First-principles data

* cubic cesium lead fluoride: MACE-MPA-0 (machine-learned potential) volume 23.7 Å3/atom; vs experiment: volume = 22.12 Å³/atom (diffraction)
* BiGa3Tl3Li (space group P4mm): r2SCAN+rVV10 (remark: doubtful) average DOS within approximately ±0.2 eV of the Fermi level 0.233 states/eV per atom
* cubic perovskite NiCaH3: PBE average DOS within approximately ±0.2 eV of the Fermi level 0.173 states/eV per atom
* TaOTe (space group Pmn2_1), with the lattice vectors of TaOSe: PBEsol calculated energy band gap 0.00 eV
* TiMg2SiO6 (space group R3), 3 GPa: LDA calculated minimum direct band gap 3.406 eV
* FePtNi6 (space group P4/mmm), +1% uniaxial strain along [100]: EAM (force field) elastic strain energy 0.396 meV/atom, uniaxial stress (tension positive) 1.157 GPa
* GaIn3Se2S2 (space group P3m1), 3 GPa: PET-MAD-S 1.6+D3(BJ) (machine-learned potential) lowest zone-center optical phonon frequency (negative if imaginary) 28.07 cm^-1
* Sn3MgO4 (space group P4mm), 2 GPa: PBE+D3(BJ) volume 16.2 Å3/atom